Q: What does HISS give for C3GeMoTi (space group P3m1, No. 156) (-1.6% biaxial strain parallel to (0001))?
A: The theoretical band gap is 0.00 eV.

Q: What does HSE06+D3(BJ) give for AsHSi (space group R3m, No. 160) (lattice parameters set to SiPH values)?
A: The theoretical band gap is 2.33 eV.

Q: What does Hartree-Fock give for CsRb3Br8 (cesium rubidium bromide) (space group Cm, No. 8)?
A: The theoretical band gap is 9.02 eV.

Q: What does HSE06 give for K2InBiI4Br2 (space group P1)?
A: The theoretical band gap is 1.95 eV.

Task: estimate the PBEsol result for Ba3NiO4 (barium nickel oxide) (space group R-3c, No. 167) (+2.4% strain applied along the [11-20] axis).
Answer: theoretical band gap 0.56 eV

Task: estimate the LDA result for GeO8Sn3 (space group R-3, No. 148).
Answer: theoretical band gap 1.03 eV

Q: What does HSE06 give for GaAl2N2As (space group P21)?
A: The theoretical band gap is 3.20 eV.

Task: estimate the DD-PBE0 result for Br3Cd3Sb (space group Pm, No. 6).
Answer: theoretical band gap 1.75 eV

Q: What does HISS give for YHOSe (space group P21/m)?
A: The theoretical band gap is 3.47 eV.

Q: What does DSH give for FrHgLiSeTe (space group C222_1, No. 20)?
A: The theoretical band gap is 1.99 eV.

Q: What does r2SCAN give for Y2ScGaN4 (yttrium scandium gallium nitride) (space group R3m, No. 160) (lattice parameters set to Y2ScInN4 values)?
A: The theoretical band gap is 1.09 eV.

Task: estimate the PBE0 result for Na2MnSnS4 (space group I-4) (+3% biaxial strain in the (001) plane, other dimensions held).
Answer: theoretical band gap 3.66 eV
In experiments on unstrained NaSn0.5Mn0.5S2 (alloy, trigonal, R-3m), the band gap is 0.7 eV.

Q: What does HISS give for intermetallic CoPdAgIn (space group Pmmm, No. 47)?
A: The theoretical band gap is 0.00 eV.

Q: What does HISS give for Y4Sn2N (yttrium tin nitride) (space group I4/mmm, No. 139) (lattice parameters set to Y4Ge2N values)?
A: The theoretical band gap is 0.00 eV.

Q: What does LDA give for NaKTe (sodium potassium telluride) (space group P-62m, No. 189)?
A: The theoretical band gap is 1.01 eV.

Task: estimate the HSE06+D3(BJ) result for PtS2Se2Sn (space group C2/m, No. 12) (+1.6% strain applied along the [001] axis).
Answer: theoretical band gap 0.83 eV

Task: estimate the LAK result for L12 GeMn3 (+1% biaxial strain parallel to (001)).
Answer: theoretical band gap 0.00 eV
Experimentally, unstrained GeMn3 (phase not stated) has a band gap of 0 eV (a metal, no gap).

Q: What does HSE12s+SOC give for GaLaOS2 (space group Pbcm, No. 57)?
A: The theoretical band gap is 3.10 eV.
Experiment gives it a band gap of 3.0 eV (diffuse reflectance).

Task: estimate the rev-vdW-DF2 result for BaO (space group P63mc).
Answer: theoretical band gap 2.03 eV
As measured, BaO (Fm-3m) has a band gap of 4.2 eV (single crystal).

Q: What does HSE06 give for In3Ga2As5 (indium gallium arsenide) (space group Imm2, No. 44) (lattice parameters set to In3Ga2P5 values)?
A: The theoretical band gap is 1.32 eV.

Q: What does PBEsol give for MgTa2O6 (magnesium tantalate) (space group P4_2/mnm, No. 136) (+1.5% biaxial strain parallel to (001))?
A: The theoretical band gap is 2.87 eV.
In experiments on MgTa2O6 (P42/mnm), the optical gap is 4.28 eV (at an unstated temperature, from the absorption edge in transmission, on a single crystal).

Q: What does LDA give for HfNiSi (hafnium nickel silicide) (space group Pnma, No. 62)?
A: The theoretical band gap is 0.00 eV.

Task: estimate the r²SCAN+rVV10 result for BiAsO4 (space group I41/a).
Answer: theoretical band gap 3.46 eV

Q: What does GW (G0W0@HSE06) give for Ga5C3N (space group P63mc) (on the lattice of Al5C3N)?
A: The theoretical band gap is 1.71 eV.